DFT results

Calculations on GeSi2O6 [C222] (at 9 GPa) with LDA yield a mean atomic volume of 13.0 Å³/atom.
Calculations on PdPt3 [Pm-3m] with GGA-PBE yield a mean atomic volume of 15.5 Å³/atom.
Calculations on low quartz (SiO₂) (under biaxial strain of -1.5% in the (0001) plane) with PET-OMat-S (machine-learned potential) yield a mean atomic volume of 13.0 Å³/atom. Measurements on unstrained SiO2 (P3221) find a volume of 12.55 Å³/atom (diffraction).
With SevenNet-0 (machine-learned potential), we obtain for 4H-ZnSe (under biaxial strain of +3.6% in the (0001) plane) a mean atomic volume of 24.8 Å³/atom. In the lab, unstrained ZnSe (F-43m) shows a volume of 22.76 Å³/atom (diffraction).